Simulation summary

According to DFT (LDA), the (11-20) Cd1 In4 S1 Sb4 surface in R3m (9.1 Å film) has an electron affinity (EA) of 4.1 eV.
At the DSH level, Mg3Zn2SSe4 in C2 shows a theoretical E_gap of 3.9 eV.
According to SevenNet-0 (machine-learned potential), Sc4GeAs2Se in P2/m has an enthalpy of formation of -1.3 eV per atom.
When PdSe2 (layered pentagonal, Pbca) is measured, the optical gap is 1.37 eV (monolayer, optical transmission and reflection). At the HSE06+D3(BJ) level, an ultrathin sheet of 1T-palladium diselenide (3 layers) shows a theoretical E_gap of 0.0 eV.
At the DFT (PBEsol) level, the (1 1 0) Cu1 Hf1 S3 Tl1 surface in Cmcm (3.5 Å film) shows a γ_surf of 0.9 J/m².
At the DFT (r2SCAN) level, Ti incorporated on the Sc sublattice in C1 Fe2 P1 Sc1 in Cmcm (1 in 6) shows an average DOS within approximately ±0.4 eV of the Fermi level of 0.532 states/eV per atom.
At the DFT (PBEsol) level, a (11-20) film of NaTiS2 (about 10 Å thick, with Li for the outermost Na) shows a magnetic moment per atom of 0.0 μB/atom.
At the PBEsol+DMFT level, layered perovskite distrontium ruthenate shows a highest long-lived on-site d-electron moment in the paramagnetic (PM) phase of 0.823 μ_B and a largest instantaneous d-electron local moment of 1.729 μ_B.
At the HSE03 level, the (110) surface of ZrNb2Mo in P4/mmm (4.6 Å film) shows a vacuum work function of 4.3 eV.
At the optB88-vdW level, the (1 1 0) Cr1 Ni4 surface in I4/m (11.7 Å film) shows an average DOS within approximately ±0.2 eV of the Fermi level of 1.421 states/eV per atom.
At the r2SCAN+SOC level, Ca1 La9 Y2 in P4/mmm shows an average DOS within approximately ±0.4 eV of the Fermi level of 1.468 states/eV per atom.
At the DFT (PBEsol) level, In incorporated on the Ge sublattice (4-fold site) in Au4 Ge3 Mg1 Sr2 in C222 (1 in 9) shows a substitutional energy of 0.0 eV.
At the MN12-SX level, ordered KAlSe0.5S1.5 in P1 shows a theoretical E_gap of 3.8 eV.
According to DFT (PBEsol), neutral antisite Al on the Co sublattice in Al1 Co1 Ga4 in I4/mcm (24-atom cell, from the pure elements) has a defect formation energy of 2.0 eV.
According to MACE-MPA-0 (machine-learned potential), Bi1 Cu4 In3 Sb1 Sn3 in Pm has an energy relative to the composition-weighted average of Cu4In3Sn3Sb2 and Cu4In3Sn3Bi2 in their R3m forms of -0.156 meV per atom.
According to HISS+SOC, Nb substituting for Ta in LaTa4O12 in Im-3m (1 in 8) has an average DOS within approximately ±0.4 eV of the Fermi level of 0.268 states/eV per atom.
According to SG4, Ge1 P1 Ru2 Y1 in I4mm has an average DOS within approximately ±0.4 eV of the Fermi level of 0.388 states/eV per atom.
At the HSE12s level, a (010) film of Ni5Si (about 11 Å thick, with Co for the outermost Ni) shows a theoretical E_gap of 0.0 eV.
At the hybrid DFT (HSE06) level, Ca4 Sn1 Te5 in I4/mmm (remark: doubtful: differences from other cells or methods may come from unequal k-meshes, smearings or other settings) shows a theoretical width of the largest electronic gap close to EF of 0.997 eV and a theoretical HOMO-LUMO gap of 0.997 eV.
At the DFT (PBEsol) level, the neutral Cs vacancy in Cs2 S2 Zn1 in Ibam (30-atom cell) (remark: doubtful: the moment doesn't fit the electron count, so bands are partly filled on this k-mesh) shows a total spin magnetic moment of the cell of 0.807 μ_B and a maximum site-projected spin moment of 0.100 μ_B.
According to PBEsol+U, a neutral Co interstitial in SrCoAsO6 in P312 (27-atom cell) has a total spin magnetic moment of the cell of 11 μ_B and a maximum site-projected spin moment of 2.749 μ_B.
According to N12-SX, the (1 1 0) ordered Hg0.5Zn0.5Se surface in I-42d (4.2 Å film) has a theoretical direct gap Eg,dir of 2.530 eV.
At the PET-OMAD-S (machine-learned potential) level, Sc3 Si5 in P-62m shows a mean atomic volume of 16 Å³ per atom.
At the hybrid DFT (HSE06) level, Mo substituting for Ti (site 2 of 2) in La4Ti3O12 in R-3 (1 in 6) (remark: doubtful: it includes the strain energy of another functional's geometry) shows a substitutional energy of 4.7 eV.